{"compound": "Zr5AlPb2", "space_group": "I4/mcm, no. 140", "method": "BEEF-vdW", "calculated energy gap [eV]": 0.00}
{"compound": "D019 WIr3", "space_group": "P63/mmc", "system": "(0001) surface, 6.6 Å film", "method": "optB88-vdW", "work function Φ [eV]": 5.63}
{"compound": "CaPtO3", "space_group": "P6_322, no. 182", "method": "LDA", "V/N [A^3/atom]": 13.2, "experimental value": "CaPtO3 (Cmcm): volume = 11.40 Å³/atom (diffraction)"}
{"compound": "HfBiTe", "space_group": "R-3m", "system": "sheet, 2 layers", "method": "mBEEF", "DOS within ~0.2 eV of EF [states/eV per atom]": 0.429}